[WC] InAlPAs (space group Pmm2, no. 25), -1.5% biaxial strain in the (001) plane: electron band mass = 0.30 m_e
[PBE] RbW (space group Pm-3m, no. 221) (remark: doubtful: the cell and its end members may not have kept one structure): mixing energy relative to Rb and W in the Im-3m structure = 3589 meV per atom
[PBEsol] Sb2AlNAs2 (space group I-4m2, no. 119): calculated electronic band gap = 0.00 eV
[r2SCAN] Ta3TiC4 (space group Pm-3m, no. 221) (remark: doubtful): density of states within about 0.2 eV of the Fermi energy = 0.277 states/eV per atom
[LDA] Li8TeS3 (space group Pm-3m, no. 221) (remark: doubtful: it includes the strain energy of another functional's geometry): ΔE_mix vs. Fm-3m Li2S and Fm-3m Li2Te = 36.16 meV per atom
[PBEsol] InAlSb2 (space group P-4m2) (remark: without LO-TO splitting): highest Γ-point phonon frequency = 308 cm-1
[PBE] β-MoB2, +1.5% biaxial strain in the (0001) plane, other dimensions held: density of states within about 0.2 eV of the Fermi energy = 0.316 states/eV per atom
[HSE06+D3(BJ)] wurtzite SiC: calculated electronic band gap = 3.18 eV [experiment: band gap = 3.3 eV (2H)]
[PBEsol] O3-NaCoO2 (space group R-3m), at 2.5 GPa: unit cell dimension a = 2.878 Å, unit-cell edge length c = 15.26 Å, crystal density = 5.182 g cm⁻³, average nearest-neighbor distance = 2.013 Å, minimum first-shell distance around Co = 1.919 Å, d_max from Co to its first coordination shell = 1.919 Å [experiment: NaCoO2 (O3-type layered, R-3m) at ambient pressure: a = 2.886, c = 15.587 Å (300 K, hexagonal setting, synchrotron powder XRD)]
[GW (G0W0 from PBEsol)] AlBN2 (space group P-4m2): calculated electronic band gap = 4.59 eV
[rVV10] Sn2Cu (space group P-3m1, no. 164): density of states within about 0.2 eV of the Fermi energy = 0.445 states/eV per atom, Fermi-surface average of v_F = 10.54 10⁵ m/s
[SevenNet-0+D3(BJ) (machine-learned potential)] B1 MgO, -3.6% biaxial strain in the (111) plane: E_strain = 29.31 meV per atom, mean in-plane stress (negative in compression) = -15.73 GPa
[PBEsol] Li5Mg3 (space group Cmmm, no. 65) (remark: doubtful: the cell and its end members may not have kept one structure): mixing energy relative to Mg and Li in the P63/mmc structure = -43.39 meV per atom
[GW (G0W0 from PBEsol)] Li2CN2 (space group I4/mmm, no. 139), +2% uniaxial strain along [001]: calculated electronic band gap = 5.97 eV
[PBEsol] BaAl4 (space group I4/mmm, no. 139) (remark: doubtful): c-axis Drude plasma frequency = 2.478 eV, ρ × λ parallel to the c axis = 51.60 10⁻¹⁶ Ω m²
[PBEsol] SrAl2Si2 (space group P-3m1): stiffness matrix element C33 = 103.5 GPa, stiffness matrix element C44 = 34.76 GPa, Poisson's ratio from the Hill-averaged bulk and shear moduli = 0.242, longitudinal sound velocity v_l (polycrystalline) = 6.197 km s⁻¹, transverse acoustic velocity v_T in polycrystalline form = 3.615 km s⁻¹, Debye temperature from elastic constants = 425.5 K
[PBEsol] NiRhAl2 (space group P4/mmm): atomic volume = 12.6 Å³/atom
[LDA] full-Heusler LiPd2Ge, -2% uniaxial strain along [001]: density of states within about 0.2 eV of the Fermi energy = 0.460 states/eV per atom, Fermi-surface average of v_F = 6.840 10⁵ m/s
[PET-MAD-S 1.6 (machine-learned potential)] HgMgS2 (space group P3m1, no. 156): stiffness matrix element C44 = 14.33 GPa, Poisson's ratio from the Hill-averaged bulk and shear moduli = 0.367, longitudinal sound velocity v_l (polycrystalline) = 3.980 km s⁻¹, transverse acoustic velocity v_T in polycrystalline form = 1.827 km s⁻¹, Debye temperature from elastic constants = 211.2 K
[PBEsol] tetragonal BaO2 (space group I4/mmm), +3% shear strain between [110] and [001]: wavenumber of the lowest-lying optical phonon at the Brillouin zone centre (negative if imaginary) = 163.0 cm-1
[PBEsol] alpha-Zr (space group P63/mmc, no. 194), +2% biaxial strain in the (0001) plane, other dimensions held: intrinsic resistivity at 300 K = 51.4 μΩ cm [experiment: unstrained Zr (α hcp, P63/mmc): resistivity = 40 μΩ cm]
[r²SCAN+D3(BJ)] 2H-SnS2, -0.5% biaxial strain in the (0001) plane: E_strain = 0.712 meV per atom, mean in-plane stress (negative in compression) = -0.836 GPa
[PBEsol] wurtzite CdSe, at 4 GPa: wavenumber of the lowest-lying optical phonon at the Brillouin zone centre (negative if imaginary) = 22.67 cm-1
[PBE] L11 PtCu (space group R-3m, no. 166), at 20 GPa: Fermi-surface average of v_F = 8.073 10⁵ m/s, free-carrier plasma energy averaged over all directions = 7.466 eV, in-plane Drude plasma frequency = 8.340 eV, c-axis Drude plasma frequency = 5.300 eV, directionally averaged resistivity–mean free path product = 7.765 10⁻¹⁶ Ω m², basal-plane ρλ = 6.354 10⁻¹⁶ Ω m²